DFT results

With r2SCAN+rVV10, we obtain for CoIn2 (space group Fddd) (remark: the magnetic order is undecided) a maximum atomic magnetic moment μ_max of 1.49 μ_B, a magnetisation μ0M of 0.00 T, a Fermi-level spin polarization magnitude of 0.00 % and an energy of the lowest non-ferromagnetic order relative to the ferromagnetic state of -8 meV per magnetic atom. Calculations on GdRhTe (space group F-43m) with r2SCAN+rVV10 yield a maximum atomic magnetic moment μ_max of 7.04 μ_B, a magnetisation μ0M of 1.18 T and an energy of the lowest non-ferromagnetic order relative to the ferromagnetic state of 3 meV per magnetic atom. With r²SCAN, we obtain for Sc4TeS2 (space group R-3m) (remark: the magnetic order is undecided) a maximum atomic magnetic moment μ_max of 0.06 μ_B, a magnetisation μ0M of 0.02 T, a Fermi-level spin polarization magnitude of 50 % and an energy of the lowest non-ferromagnetic order relative to the ferromagnetic state of 2 meV per magnetic atom. Calculations on La2Mn6Rh7TiO24 (space group P1) with HSE yield a maximum atomic magnetic moment μ_max of 4.05 μ_B, a magnetisation μ0M of 0.03 T and an energy of the lowest non-ferromagnetic order relative to the ferromagnetic state of -10 meV per magnetic atom. Calculations on SrMnZr7O16 (space group P1) with r2SCAN0 (remark: the magnetic order is undecided) yield a maximum atomic magnetic moment μ_max of 4.36 μ_B, a magnetisation μ0M of 0.19 T and an energy of the lowest non-ferromagnetic order relative to the ferromagnetic state of 0.0 meV per magnetic atom. Calculations on Ti7RuV16O32 (space group I-42m) with r2SCAN+U (remark: the magnetic order is undecided) yield a maximum atomic magnetic moment μ_max of 2.57 μ_B, a magnetisation μ0M of 0.00 T and a Fermi-level spin polarization magnitude of 0.00 %. With optB88-vdW, we obtain for Cr5Se8 (space group C2/m) a maximum atomic magnetic moment μ_max of 2.67 μ_B, a magnetisation μ0M of 0.00 T, a Fermi-level spin polarization magnitude of 0.00 % and an energy of the lowest non-ferromagnetic order relative to the ferromagnetic state of -5 meV per magnetic atom. With r²SCAN, we obtain for Ag8Zn3CoSc4F28 (space group P-1) (remark: the magnetic order is undecided) a maximum atomic magnetic moment μ_max of 2.60 μ_B, a magnetisation μ0M of 0.06 T and an energy of the lowest non-ferromagnetic order relative to the ferromagnetic state of 0.0 meV per magnetic atom. Calculations on Pb23TiSn8Te32 (space group Cm) with r2SCAN+rVV10 (remark: the magnetic order is undecided) yield a maximum atomic magnetic moment μ_max of 1.67 μ_B, a magnetisation μ0M of 0.01 T and an energy of the lowest non-ferromagnetic order relative to the ferromagnetic state of 0.0 meV per magnetic atom. With r²SCAN, we obtain for Zr2Co21B6 (space group Fm-3m) (remark: the magnetic order is undecided) a maximum atomic magnetic moment μ_max of 2.14 μ_B, a magnetisation μ0M of 1.10 T and a Fermi-level spin polarization magnitude of 61 %. Calculations on Sr2Ru3O10 (space group C2/m) with r2SCAN+rVV10 yield a maximum atomic magnetic moment μ_max of 1.21 μ_B and a magnetisation μ0M of 0.00 T. Calculations on Sc2CoIn (space group P4/mmm) with r²SCAN (remark: the magnetic order is undecided) yield a maximum atomic magnetic moment μ_max of 1.58 μ_B, a magnetisation μ0M of 0.15 T, a Fermi-level spin polarization magnitude of 9 % and an energy of the lowest non-ferromagnetic order relative to the ferromagnetic state of 3 meV per magnetic atom. With r²SCAN, we obtain for Nb5V2 (space group I4/mmm) a maximum atomic magnetic moment μ_max of 1.46 μ_B, a magnetisation μ0M of 0.00 T, a Fermi-level spin polarization magnitude of 0.00 % and an energy of the lowest non-ferromagnetic order relative to the ferromagnetic state of -50 meV per magnetic atom. With HSEsol, we obtain for TaZn7Ge8As12P4 (space group P1) a maximum atomic magnetic moment μ_max of 0.40 μ_B and a magnetisation μ0M of 0.02 T. Calculations on Mg8In7WF40 (space group C2) with r²SCAN (remark: the magnetic order is undecided) yield a maximum atomic magnetic moment μ_max of 1.41 μ_B, a magnetisation μ0M of 0.05 T and an energy of the lowest non-ferromagnetic order relative to the ferromagnetic state of 0.0 meV per magnetic atom. With r²SCAN, we obtain for CrOs3 (space group P63/mmc) a maximum atomic magnetic moment μ_max of 1.37 μ_B, a magnetisation μ0M of 0.00 T, a Fermi-level spin polarization magnitude of 0.00 % and an energy of the lowest non-ferromagnetic order relative to the ferromagnetic state of -24 meV per magnetic atom. Calculations on Mn3Zn11 (space group Immm) with r²SCAN (remark: the magnetic order is undecided) yield a maximum atomic magnetic moment μ_max of 3.87 μ_B, a magnetisation μ0M of 0.00 T, a Fermi-level spin polarization magnitude of 0.00 % and an energy of the lowest non-ferromagnetic order relative to the ferromagnetic state of -5 meV per magnetic atom. With r2SCAN+rVV10, we obtain for GdAuTe2 (space group P3m1) a maximum atomic magnetic moment μ_max of 7.02 μ_B, a magnetisation μ0M of 0.00 T and an energy of the lowest non-ferromagnetic order relative to the ferromagnetic state of -3 meV per magnetic atom. With HSE, we obtain for Yb3B5O12 (space group Pmna) (remark: the magnetic order is undecided) a maximum atomic magnetic moment μ_max of 0.98 μ_B, a magnetisation μ0M of 0.19 T and an energy of the lowest non-ferromagnetic order relative to the ferromagnetic state of 0.0 meV per magnetic atom. Calculations on FeRh7 (space group P4332) with r²SCAN yield a maximum atomic magnetic moment μ_max of 3.33 μ_B, a magnetisation μ0M of 0.00 T, a Fermi-level spin polarization magnitude of 0.00 % and an energy of the lowest non-ferromagnetic order relative to the ferromagnetic state of -56 meV per magnetic atom. Calculations on CoSi31B16P16 (space group C2) with r2SCANh (remark: the magnetic order is undecided) yield a maximum atomic magnetic moment μ_max of 1.57 μ_B and a magnetisation μ0M of 0.01 T. With r2SCAN+rVV10, we obtain for LaCrSb3 (space group Pbcm) a maximum atomic magnetic moment μ_max of 3.17 μ_B, a magnetisation μ0M of 0.00 T, a Fermi-level spin polarization magnitude of 0.00 % and an energy of the lowest non-ferromagnetic order relative to the ferromagnetic state of -37 meV per magnetic atom. Experiment gives LaCrSb3 (Pbcm) an ordered moment of 1.61 μB (single crystal, for Cr, 2 K, SQUID magnetometry) and a net moment of 0.322 μB/atom (roughly, in 5 T along the easy axis, at 2 K, by SQUID magnetometry, on a single crystal). With r²SCAN, we obtain for TiVSiC (space group P-6m2) (remark: the magnetic order is undecided) a maximum atomic magnetic moment μ_max of 0.32 μ_B, a magnetisation μ0M of 0.00 T, a Fermi-level spin polarization magnitude of 0.00 % and an energy of the lowest non-ferromagnetic order relative to the ferromagnetic state of -3 meV per magnetic atom. Calculations on MnTe8S6O29(SO3) (space group P1) with r²SCAN (remark: the magnetic order is undecided) yield a maximum atomic magnetic moment μ_max of 2.45 μ_B, a magnetisation μ0M of 0.05 T and an energy of the lowest non-ferromagnetic order relative to the ferromagnetic state of 0.0 meV per magnetic atom.